Simulation summary

Q: What does r²SCAN+rVV10 give for Hg24Zn7MoSe32 (C2)?
A: The cell volume per atom is 27.4 Å³/atom.

Q: What does DFT (r2SCAN) give for Be₁₅MnS₁₆ (#217)?
A: The cell volume per atom is 14.9 Å³/atom.

Task: estimate the r²SCAN+rVV10 result for AlSiCN (#31).
Answer: cell volume per atom 10.4 Å³/atom

Task: estimate the r²SCAN+rVV10 result for Ag₁₆HgGa₈Al₇Te₃₂ (#82).
Answer: cell volume per atom 30.4 Å³/atom

Q: What does DFT (LDA) give for hexagonal ZrO (#189)?
A: The cell volume per atom is 12.3 Å³/atom.
As measured, ZrO (Fm-3m) has a volume of 12.33 Å³/atom (diffraction).

Q: What does HSEsol give for In₁₆SnGe₇Te₃₂ (#82)?
A: The cell volume per atom is 35.3 Å³/atom.

Q: What does DFT (r2SCAN) give for Mg₅ZnO₆ (#12)?
A: The cell volume per atom is 9.4 Å³/atom.

Task: estimate the r²SCAN+rVV10 result for As₂TeSe₂ (#14).
Answer: cell volume per atom 27.6 Å³/atom

Q: What does hybrid DFT (HSE06) give for CdAu₄Ge₂S₇ (#9)?
A: The cell volume per atom is 24.0 Å³/atom.

Q: What does DFT (r2SCAN) give for V₂MnSi₆ (#21)?
A: The cell volume per atom is 12.1 Å³/atom.

Q: What does DFT (r2SCAN) give for monoclinic Y₂O₃ (#12)?
A: The cell volume per atom is 13.8 Å³/atom.
In the lab, Y2O3 (Ia-3) shows a volume of 14.81 Å³/atom (diffraction).

Q: What does DFT (r2SCAN) give for Fe₂Zn₃ (#139)?
A: The cell volume per atom is 13.1 Å³/atom.

Task: estimate the DFT (r2SCAN) result for V₆GeAs (#200).
Answer: cell volume per atom 13.2 Å³/atom

Q: What does DFT (r2SCAN) give for Zn₃TeSe₂ (#9)?
A: The cell volume per atom is 24.6 Å³/atom.

Task: estimate the r²SCANh result for Zn₈Ga₁₅TiO₃₂ (#166).
Answer: cell volume per atom 10.3 Å³/atom

Task: estimate the DFT (r2SCAN) result for Sr₂₄TaV₁₅O₆₄ (#160).
Answer: cell volume per atom 14.2 Å³/atom